Simulation summary

We ran DFT-HSE06 on Na6OSe2 (P-3m1, No. 164) and found that its cell volume per atom is 20.1 Å³/atom.
We ran DFT-HSE06 on GeSi2 (P3m1, No. 156) and found that its theoretical direct band gap is 1.975 eV.
We ran DFT-r2SCAN on O6OsRuSr (P312, No. 149) (remark: doubtful: the cells may be in different spin or electronic states, so their differences needn't come from the stated change; without LO-TO splitting) and found that its highest phonon wavenumber at q = 0 (without LO–TO splitting) is 694 cm^-1.
We ran HSE06+D3 on ClF4NO (I4cm, No. 108) (at 1.5 GPa) and found that its lowest ω_opt(Γ) (< 0 if imaginary) is 36.36 cm^-1.
We ran DFT-HSE06 on Al2In3P2Sb3 (R3m, No. 160) (+3% biaxial strain in the (0001) plane) and found that its theoretical direct band gap is 0.303 eV.
We ran rVV10 on CdS3Sn (R-3, No. 148) and found that its cell volume per atom is 23.2 Å³/atom.
When CSi3 (P-6m2, No. 187) (+1.5% biaxial strain in the (0001) plane) is calculated with DFT-PBEsol, the lowest ω_opt(Γ) (< 0 if imaginary) is 73.97 cm^-1.
In experiments on AsNaZn (P4/nmm), a = 4.176 Å. We ran DFT-r2SCAN on AsNaZn (P4/nmm, No. 129) and found that its mass density is 4.503 g cm⁻³, its nearest-neighbor distance averaged over all atoms is 2.726 Å, its a-axis lattice constant is 4.139 Å, its cell parameter along the c axis is 7.030 Å and its ⟨dNN⟩ (Zn site, 4-fold coordination) is 2.575 Å.
We ran rVV10 on Hf2S5SeZr (Cm, No. 8) and found that its ΔHf is -1.63 eV atom⁻¹.
When Al4CuIr2Ru (P4mm, No. 99) is calculated with DFT-r2SCAN, the ΔHf is -0.80 eV atom⁻¹.
We ran DFT-PBEsol on BaMg2P4Sr3 (Cm, No. 8) and found that its cell volume per atom is 27.0 Å³/atom.
In the lab, As2Se3 (P21/c) shows a = 4.3, b = 9.94, c = 12.906 Å (X-ray diffraction, on the paper's own axes). In the lab, unstrained As2Se3 (monoclinic, P21/c) shows a density of 4.85 g/cm³ (single crystal, 293 K). When monoclinic As2Se3 (P21/c) (-1% uniaxial strain along [001]) is calculated with r2SCAN+D3(BJ), the a-axis lattice constant is 4.359 Å, the unit-cell edge length b is 10.01 Å, the cell parameter along the c axis is 12.65 Å, the mass density is 4.923 g cm⁻³, the nearest-neighbor distance averaged over all atoms is 2.404 Å and the shortest As nearest-neighbour distance is 2.390 Å.
We ran B1WC on ZnCd5S2Te4 (P3m1) and found that its theoretical energy band gap is 1.03 eV.
When BaSr3CaO5 (Cm) is calculated with r2SCAN+D3(BJ), the ⟨ε∞⟩ is 3.626 and the orientationally averaged refractive index in the long-wavelength limit is 1.904.
When AgGaTi6 (P-6m2, No. 187) is calculated with DFT-r2SCAN (remark: doubtful: the average over energy may be far from the value at the Fermi level itself, and can even change the other way), the density of states N(E) averaged over approximately EF ± 0.2 eV is 1.434 states/eV per atom.
When cobalt monoboride (P6_3/mmc, No. 194) (on the lattice of IrB) is calculated with DFT-r2SCAN (remark: doubtful: the run may have ended in a false, metastable or unconverged electronic or spin state), the density of states N(E) averaged over approximately EF ± 0.2 eV is 0.885 states/eV per atom, the average band velocity magnitude at EF is 2.764 10⁵ m/s, the DOS spin polarization near EF is -15.38 % and the highest spin magnetic moment among all atomic sites is 1.037 μ_B.
As measured, Ge (Fd-3m) has a highest zone-centre phonon of 300 cm⁻¹ (at room temperature, by Raman spectroscopy, on intrinsic Ge). We ran DFT-PBEsol on Ge (P43212) (+1.5% biaxial strain in the (001) plane) (remark: without LO-TO splitting) and found that its highest phonon wavenumber at q = 0 (without LO–TO splitting) is 274 cm^-1.
We ran PBEsol+SOC on BaCuPtZn (R3m, No. 160) and found that its density of states N(E) averaged over approximately EF ± 0.2 eV is 0.457 states/eV per atom.
We ran TASK on Pb4SnS3TeSe (Imm2) (remark: doubtful: the cells may differ in a second way, such as a distortion that only some of them made, so their differences needn't come from the stated change) and found that its me* is 0.20 mₑ.
When Ge2PdPtS4Se2 (Cm, No. 8) is calculated with rVV10, the reciprocal of the direction-averaged inverse hole effective mass is 1.077 mₑ, the shear modulus (VRH average) is 12.52 GPa, the Young's modulus (Voigt–Reuss–Hill average) is 33.08 GPa, the ω_max(Γ) of the simulation cell is 381.3 cm^-1, the mixing enthalpy with respect to C2/m PtGeS2Se and C2/m PdGeS2Se is -0.683 meV per atom and the Poisson's ratio (Voigt–Reuss–Hill average) is 0.322.
We ran DFT-r2SCAN on AsIn2N (P4/mmm, No. 123) (at 8 GPa) and found that its volumetric strain is -6.689 %.
We ran HSE12+SOC on LuS4Ta (C2/c, No. 15) (+1% uniaxial strain along [001]) and found that its theoretical energy band gap is 1.48 eV.
When Ag2AlSbTe4 (I-4, No. 82) is calculated with PET-OMat-S (machine-learned potential), the ΔHf is -0.17 eV atom⁻¹.
When Al2Ga2In3Sb7 (I-4m2, No. 119) is calculated with DFT-PBEsol, the bulk modulus is 48 GPa.
When AuCaLaZn (F-43m, No. 216) is calculated with DFT-r2SCAN, the density of states N(E) averaged over approximately EF ± 0.2 eV is 0.670 states/eV per atom, the average band velocity magnitude at EF is 4.522 10⁵ m/s, the direction-averaged Drude plasma frequency is 4.028 eV and the direction-averaged ρλ is 16.27 10⁻¹⁶ Ω m².
When Cu2S3SeSnZn (P1, No. 1) (+2% uniaxial strain along [010], other dimensions held) is calculated with DFT-PBEsol, the lowest ω_opt(Γ) (< 0 if imaginary) is 70.36 cm^-1.
When Al3InN5Sc (R3m, No. 160) (+2.4% uniaxial strain along [0001], other dimensions held) is calculated with r2SCAN+D3(BJ)+SOC, the E(ε) − E(0) is 8.181 meV per atom and the longitudinal stress in uniaxial tension (+) or compression (−) is 8.911 GPa.
When RbIrSe2 (R-3m) is calculated with DFT-PBEsol, the bulk modulus is 63 GPa.
When AsP7Ta4 (P1, No. 1) is calculated with DFT-HSE06, the cell volume per atom is 16.0 Å³/atom.
We ran DFT-HSE06 on Ag2GeHgSe4 (I-42m, No. 121) (on the lattice of K2HgGeSe4) and found that its theoretical direct band gap is 0.966 eV.
We ran DFT-PBEsol on AuBrClINa4 (P2/m, No. 10) (-1.6% uniaxial strain along [001]) and found that its lowest ω_opt(Γ) (< 0 if imaginary) is 30.79 cm^-1, its ⟨ε∞⟩ is 3.781 and its orientationally averaged refractive index in the long-wavelength limit is 1.944.
When Al4AsP2Sb (P-4m2, No. 115) is calculated with DFT-PBEsol, the ΔHf is -0.39 eV atom⁻¹.